Calculations on Re₃Cl₈F (space group P1, no. 1) (pair in the close arrangement) with DSH yield a calculated widest gap near the Fermi level of 2.153 eV and a calculated gap between filled and empty levels of 2.153 eV.
Measurements on bulk FeSi2 (orthorhombic β, Cmce) find a band gap of 0.85 eV (298 K, direct). With hybrid DFT (HSE06), we obtain for an α-FeSi₂(001) slab (10.2 Å thin film) a calculated band gap of 0.00 eV.
Calculations on an In₂AlTe₄(101) slab (space group I-42m, no. 121) (17.0 Å thin film) with DFT (LDA) (remark: doubtful: it includes the strain energy of another functional's geometry) yield a surface energy of 0.36 J/m².
With DFT (r2SCAN), we obtain for the (001) surface of Sc2InN3 (space group Cmcm) (9.1 Å film) an electron affinity of 2.31 eV.
With DFT (LDA), we obtain for a neutral Si vacancy (next to 2 Ge and 2 Si) in Ge2Si3 (space group I41) (40-atom cell) a calculated gap between filled and empty levels of 0.000 eV.
Calculations on Cs substituting for Ba (next to 6 Ba, 3 Pt and 4 Si) in Ba2PtSi (space group Amm2) (1 in 16) with r2SCAN+SOC yield a density of states within about 0.4 eV of the Fermi level of 0.551 states/eV per atom.
Calculations on BaSrGeO₄ (space group P2₁/m, no. 11) with MACE-MPA-0 (machine-learned potential) yield a formation energy of -2.60 eV per atom.
With hybrid DFT (HSE06), we obtain for a Mg₂Rh(010) slab (space group Cmcm, no. 63) (13.6 Å thin film) a calculated band gap of 0.00 eV.
With r2SCAN+D3(BJ), we obtain for an isolated sheet of Nb₂IrS₆ (space group C2/m, no. 12) (number of layers: 1) a mean distance to the nearest neighbour of 2.410 Å, a height between the outermost atoms of 3.172 Å, a lattice constant a of 3.406 Å and a lattice constant b of 17.06 Å.
Calculations on Bi substituting for Ta in TaCo2Al (space group Fm-3m) (1 in 8) with DFT (r2SCAN) yield a density of states within about 0.4 eV of the Fermi level of 0.227 states/eV per atom, a spin polarisation near the Fermi level of 95.31 %, a net spin moment of the cell of 16 μB and a largest spin moment on one atom of 1.242 μB.
Calculations on a Sn atom occupying a Sb lattice site (SnSb) (next to 3 Ag) in Ba₂AgAuSb₂ (space group P-6m2, no. 187) (site fraction 1/8) with DFT (r2SCAN) yield a lattice constant a of 4.807 Å, a lattice constant c of 9.508 Å, a mean distance from the doped site to its 3 nearest neighbours of 2.742 Å and a change in volume per atom of 0.503 %.
Calculations on an Ag atom occupying a Rh lattice site (AgRh) in HfRhNi₂ (space group P4/mmm, no. 123) (site fraction 1/8) with PBEsol+DMFT (remark: doubtful: differences from other cells or methods may come from unequal k-meshes, smearings or other settings) yield a largest lasting moment of a d shell in the paramagnet of 0.124 μB and a largest instantaneous moment of a d shell of 1.022 μB.
With PET-OMat-S (machine-learned potential), we obtain for ordered TiSi₁.₂₅Ge₀.₇₅ (space group Cm, no. 8) a formation energy of -0.48 eV per atom.
With PET-OMat-S (machine-learned potential), we obtain for RuNi₅Al₆ (space group Cmmm, no. 65) a volume of 12.3 Å³ per atom.
With DFT (r2SCAN), we obtain for a Mn₂FeSn(110) slab (space group F-43m, no. 216) (6.3 Å thin film) a density of states within about 0.2 eV of the Fermi level of 0.506 states/eV per atom, a spin polarisation near the Fermi level of -11.26 % and a largest spin moment on one atom of 4.081 μB.
Calculations on a Sb atom occupying a Te lattice site (SbTe) (next to 3 Pb and 3 Sn) in Pb₃Sn₂HgTe₆ (space group P-1, no. 2) (site fraction 1/18) with BEEF-vdW (remark: doubtful: it includes the strain energy of another functional's geometry) yield a substitution energy of 1.09 eV.
Measurements on undoped GaP0.5As0.5 (alloy, F-43m) find a band gap of 2.0 eV (300 K). Calculations on an Al atom occupying a Ga lattice site (AlGa) (site 4 of 4) in ordered GaP₀.₅As₀.₅ (space group Pmc2₁, no. 26) (6.25% Al substitution) with DFT (PBEsol) yield a calculated widest gap near the Fermi level of 1.081 eV and a calculated gap between filled and empty levels of 1.081 eV.
As measured, LaCo2As2 (I4/mmm) has a saturation moment per atom of 0.2 μB (single crystal, 2 K, magnetization against field). With WC, we obtain for LaCo2As2 (space group I4/mmm) a net magnetic moment of 0.34 μB per atom.
Calculations on Na₃BiO₄ (space group I4/mmm, no. 139) with DFT (r2SCAN) yield an onset of strong absorption (10 per μm) of 1.948 eV, a reflectance at 589 nm of 19.28 %, a refractive index at 589 nm of 2.419, a refractive index at 193 nm of 1.654 and an extinction coefficient at 193 nm of 0.973.
With r2SCAN-L, we obtain for a neutral Si vacancy (VSi) (site 3 of 4) in Si₇C₅Ge₂ (space group Imm2, no. 44) (28-atom supercell) a density of states within about 0.4 eV of the Fermi level of 0.150 states/eV per atom.
With MACE-MPA-0 (machine-learned potential), we obtain for Cr₃MoFe₁₆Rh₄ (space group P-43m, no. 215) a formation energy of 0.03 eV per atom.
With PET-OMAD-S (machine-learned potential), we obtain for Cs₂Tl₂Te₂Se (space group P-1, no. 2) a volume of 42.5 Å³ per atom.
Calculations on the neutral O interstitial (Oᵢ) in Y₂ScAu₂ (space group P4/mbm, no. 127) (30-atom supercell) with DFT (r2SCAN) yield a density of states within about 0.4 eV of the Fermi level of 0.992 states/eV per atom.
Experiment gives SiO2 (phase not stated) a band gap of 9.0 eV (indirect). Calculations on keatite (SiO2) (space group P43212) with DD-PBE0 yield a calculated widest gap near the Fermi level of 10.41 eV and a calculated gap between filled and empty levels of 10.41 eV.